DFT results

rhombohedral In$_{2}$Ga$_{2}$PSb$_{3}$ in R3m, #160; DFT-r2SCAN; lattice constant a: 4.374 Å; lattice parameter c: 86.02 Å; crystal density: 5.349 g cm⁻³; average nearest-neighbor distance: 2.622 Å
MnPd8 in I4/mmm, no spin; DFT-PBEsol; lattice constant a: 8.164 Å; lattice parameter c: 3.814 Å; crystal density: 11.84 g cm⁻³; average nearest-neighbor distance: 2.663 Å
rhombohedral MgMnRu$_{2}$ in R-3m, #166, +3% biaxial strain parallel to (0001); DFT-PBEsol; lattice constant a: 4.357 Å; lattice parameter c: 10.14 Å; crystal density: 8.406 g cm⁻³; average nearest-neighbor distance: 2.522 Å; distance from magnesium to the closest atom in its first coordination shell: 2.565 Å; distance from magnesium to the furthest atom in its first coordination sphere: 2.645 Å
tetragonal Sr$_{2}$Zn$_{3}$Al$_{5}$ in P-4m2, #115; DFT-r2SCAN; lattice constant a: 4.339 Å; lattice parameter c: 11.16 Å; crystal density: 4.002 g cm⁻³; average nearest-neighbor distance: 2.748 Å; distance from aluminum to the closest atom in its first coordination shell: 2.568 Å; distance from aluminum to the furthest atom in its first coordination sphere: 2.687 Å
tetragonal RbMgCuTe$_{2}$ in I-4m2, #119, [110] axis strained uniaxially by +2%; DFT-HSE06; lattice constant a: 4.459 Å; lattice parameter c: 15.47 Å; crystal density: 4.630 g cm⁻³; distance from magnesium to the furthest atom in its first coordination sphere: 3.199 Å; ⟨ε$_{⊥}$⟩: -0.566 %
tetragonal NbTe$_{4}$ in P4/mcc, #124; DFT-r2SCAN; lattice constant a: 6.599 Å; lattice parameter c: 6.939 Å; crystal density: 6.631 g cm⁻³; average nearest-neighbor distance: 2.900 Å; distance from tellurium to the closest atom in its first coordination shell: 2.900 Å; distance from tellurium to the furthest atom in its first coordination sphere: 2.969 Å [measured: a = 6.502, c = 6.836 Å (295 K, powder XRD)]
orthorhombic SnSiGe$_{2}$ in Pmc2$_{1}$, #26; DFT-r2SCAN; lattice constant a: 4.089 Å; b-axis lattice constant: 7.124 Å; lattice parameter c: 6.780 Å; crystal density: 4.910 g cm⁻³; average nearest-neighbor distance: 2.460 Å
Dy2PrFe3Ga in Cmcm; DFT-PBE; lattice constant a: 4.279 Å; b-axis lattice constant: 10.16 Å; lattice parameter c: 12.89 Å
diamond cubic Sn; DFT-r2SCAN; lattice constant a: 6.568 Å; crystal density: 5.565 g cm⁻³; average nearest-neighbor distance: 2.844 Å; distance from tin to the closest atom in its first coordination shell: 2.844 Å; distance from tin to the furthest atom in its first coordination sphere: 2.844 Å [measured: a = 6.47 Å (alpha, 286 K), density = 5.77 g/cm³ (α (gray tin, diamond cubic))]
Cu2B2S3Se in Pc; DFT-r2SCAN; lattice constant a: 5.785 Å; b-axis lattice constant: 7.167 Å; lattice parameter c: 5.855 Å; crystal density: 4.567 g cm⁻³; average nearest-neighbor distance: 2.034 Å; lattice angle β of the conventional cell: 104.0 °
TaRu in P4/mmm, -1.5% uniaxial strain along [001]; DFT-r2SCAN; lattice constant a: 3.064 Å; lattice parameter c: 3.346 Å; crystal density: 14.90 g cm⁻³; average nearest-neighbor distance: 2.738 Å; distance from tantalum to the closest atom in its first coordination shell: 2.738 Å; distance from tantalum to the furthest atom in its first coordination sphere: 3.346 Å [measured: unstrained TaRu (L1_0, P4/mmm): density = 14.83 g/cm³; unstrained TaRu (P4/mmm): a = 3.02, c = 3.37 Å (diffraction)]
orthorhombic Ag$_{3}$AlF$_{8}$ in C222, #21, [100] axis strained uniaxially by -2%; DFT-r2SCAN; lattice constant a: 5.453 Å; b-axis lattice constant: 10.67 Å; lattice parameter c: 6.295 Å; crystal density: 4.557 g cm⁻³; average nearest-neighbor distance: 1.946 Å; distance from fluorine to the closest atom in its first coordination shell: 1.788 Å
hexagonal TiMoS$_{4}$ in P-6m2, #187, +1% biaxial strain parallel to (0001); r2SCAN+D3(BJ); lattice constant a: 3.276 Å; lattice parameter c: 12.09 Å; crystal density: 4.020 g cm⁻³; average nearest-neighbor distance: 2.422 Å; distance from molybdenum to the closest atom in its first coordination shell: 2.425 Å; distance from molybdenum to the furthest atom in its first coordination sphere: 2.425 Å
orthorhombic CuBi in Pmma, #51; rev-vdW-DF2; lattice constant a: 5.165 Å; b-axis lattice constant: 4.211 Å; lattice parameter c: 7.945 Å; crystal density: 10.48 g cm⁻³; average nearest-neighbor distance: 2.661 Å [measured: a = 5.189, b = 4.231, c = 7.867 Å (orthorhombic, Co2InTb type, 100 K, Pmma setting, synchrotron powder XRD, on the paper's own axes)]
monoclinic Sn$_{4}$Cd$_{2}$S$_{3}$Se$_{3}$ in C2/m, #12, at 6 GPa; DFT-r2SCAN; lattice constant a: 20.56 Å; b-axis lattice constant: 4.024 Å; lattice parameter c: 6.979 Å; crystal density: 6.315 g cm⁻³; average nearest-neighbor distance: 2.792 Å; mean distance d$_{avg}$ of the 6 nearest atoms from the Cd site: 2.757 Å
C2I4 in P21/c, at 2 GPa; HSE06+D3; lattice constant a: 5.870 Å; b-axis lattice constant: 8.558 Å; lattice parameter c: 8.086 Å; crystal density: 5.004 g cm⁻³; average nearest-neighbor distance: 1.832 Å; mean first-shell distance ⟨R⟩ for the I site: 2.080 Å